Mn₂CoIrSi₂ in Pmc2₁, #26 by PET-OMat-S (machine-learned potential) -> S-wave velocity of the polycrystalline material 2.868 km s⁻¹, Debye temperature Θ_D from the average sound velocity 405.5 K
BiAs₃SeTe₅ in Cm, #8 by PBE+D3(BJ) (remark: doubtful: the gap is so narrow that the bands may be crossed or inverted) -> calculated energy gap 0.08 eV
AlAs, (110) facet, 10.1-Å-thick slab by DFT (PBEsol) (remark: doubtful: it includes the strain energy of another functional's geometry) -> surface energy per unit area 0.80 J m-2
PbGeSi in Cm by DFT (PBEsol) -> density of electronic states g(E) within roughly 0.4 eV on either side of the Fermi level 0.126 states/eV per atom
CsCl-type ScRu, (110) facet, 13.4-Å-thick slab by DFT (PBEsol) -> E_vac − E_F 4.22 eV
α-GeTe by DFT-LDA -> average volume per atom 26.0 Å³/atom [measured: GeTe (Fm-3m): volume 27.16 Å³/atom (diffraction)]
RuNiGe₄ in R3̄m, #166 by DFT (PBEsol) -> density of electronic states g(E) within roughly 0.4 eV on either side of the Fermi level 0.459 states/eV per atom
PbB2GeO6 in R-3, Zn substituting for B, 1 in 8 by mBJ -> M_tot per cell 1 Bohr magnetons, max. atomic spin moment m_s 0.197 Bohr magnetons
zinc-blende Si₀.₅Ge₀.₅ in F4̄3m, #216 by r2SCAN meta-GGA -> calculated energy gap 0.83 eV [measured: Si0.5Ge0.5 (alloy, amorphous): optical gap 1.43 eV (film, hydrogenated a-Si,Ge:H, about 50 at.% Ge, magnetron sputtered, Tauc plot)]
ordered Cd₀.₂₅Hg₀.₇₅S in P4̄3m, #215 by optB88-vdW -> average volume per atom 26.6 Å³/atom
TiW in Pm3̄m, #221 by r2SCAN meta-GGA -> cell length a 3.169 angstrom
MgS₂ in R3̄m, #166 by PET-OMAD-S (machine-learned potential) -> heat of formation -0.90 eV/atom
AlB₂As₂P in P3m1, #156, neutral B on the P site (B(P)) (site 1 of 2), 48 atoms per supercell by DFT (PBEsol) -> mean radial shift ⟨Δr⟩ of the defect's first neighbours (negative if inward) -0.174 angstrom, maximum change in position of a host atom 0.195 angstrom
WC-type VN in P6̄m2, #187, (112̄0) facet, 8.1-Å-thick slab by DFT (PBEsol) -> surface energy per unit area 3.67 J m-2
WMoSi4 in Cmmm, (100) surface, 11.2 Å film by DFT (PBE) (remark: doubtful: it includes the strain energy of another functional's geometry) -> surface energy per unit area 2.24 J m-2
TiSSe in R3m, #160, nanosheet, thickness of 2 layers by PW91 (remark: doubtful: the smearing may have much effect on the result) -> EA 5.90 eV
ordered Ga₀.₅Al₀.₅N in P3m1, #156, neutral vacancy on the N sublattice (V(N)) (site 4 of 6), 48-atom supercell, elemental reference states by DFT (PBEsol) -> E_form 3.66 eV
HfMgB₄ in Immm, #71 by DFT (PBEsol) (remark: doubtful: it includes the strain energy of another functional's geometry) -> enthalpy of mixing ΔH_mix from the P6/mmm end members MgB₂ and HfB₂ 59.42 meV per atom
In2GaAsSb2 in P3m1 by PBE+D3(BJ) (remark: doubtful: it includes the strain energy of another functional's geometry) -> heat of formation -0.10 eV/atom
ordered PbSe₀.₇₅Te₀.₂₅ in C2/m, #12, (100) facet, 7.1-Å-thick slab by DFT (PBEsol) -> EA 4.92 eV
Ru, (101̄0) facet, 9.4-Å-thick slab by DFT (PBE) -> density of electronic states g(E) within roughly 0.2 eV on either side of the Fermi level 1.352 states/eV per atom
K2AgInCl6 in Fm-3m by r2SCAN+D3(BJ) (remark: doubtful: it includes the strain energy of another functional's geometry) -> heat of formation -1.64 eV/atom
ordered Hf₀.₅Ti₀.₅N in P6̄m2, #187, neutral interstitial H (Hᵢ), 36 atoms per supercell by DFT (PBEsol) -> density of electronic states g(E) within roughly 0.4 eV on either side of the Fermi level 0.264 states/eV per atom
TiSi in Cmmm, #65, (010) facet, 10.3-Å-thick slab by DFT (PBEsol) -> mean nearest-neighbour (NN) spacing 2.616 angstrom, height difference between the highest and lowest nuclei in the film 8.357 angstrom, shortest interatomic distance 2.615 angstrom